trigonal AlY2N3 (P-3m1, trigonal) (at 8 GPa) was studied in HSE06@PBE, where its calculated smallest direct gap equals 2.550 eV. Within HSE06@PBE, hexagonal magnesium sulfide (MgS) (P6_3mc, hexagonal) (uniaxial strain ε = -0.5% along [1-100]) is found to have a calculated smallest direct gap of 4.393 eV. monoclinic Sn2HfN4 (Pm, monoclinic) was studied in DFT (PBE), where its calculated smallest direct gap equals 0.655 eV. rhombohedral Mg2PI (R3m, rhombohedral) (fixed Mg2AsI cell) was studied in GW (G0W0@PBE), where its calculated smallest direct gap equals 2.031 eV. Within DFT (r2SCAN), tetragonal PZT 50/50 (Pb2ZrTiO6) (P4/mmm, tetragonal) is found to have a calculated smallest direct gap of 2.015 eV. Within DFT (PBE), GaAlB2N4 (Cm) is found to have a calculated smallest direct gap of 4.008 eV. Within hybrid DFT (HSE06), 1T-SnSe2 (P-3m1) is found to have a calculated smallest direct gap of 1.562 eV. As measured, it has a smallest direct gap of 1.62 eV (CdI2 type (C6), direct transition, optical absorption). Within HSE06@PBE, cubic cesium tin bromide is found to have a calculated smallest direct gap of 0.888 eV. Within HSE06@PBE, trigonal Bi2Mg2Ba (P-3m1, trigonal) is found to have a calculated smallest direct gap of 1.059 eV. alpha-silicon nitride (uniaxial strain ε = -2.4% along [11-20]) was studied in HSE06@PBE, where its calculated smallest direct gap equals 6.247 eV. Experimentally, unstrained Si3N4 (P31c) has an optical gap of 5.6 eV (powder, diffuse reflectance edge). monoclinic SnSi2O6 (C2, monoclinic) (at 8 GPa) was studied in DFT (LDA), where its calculated smallest direct gap equals 3.307 eV. ScAl3O6 (P-3m1) was studied in GW (G0W0@PBE), where its calculated smallest direct gap equals 6.255 eV.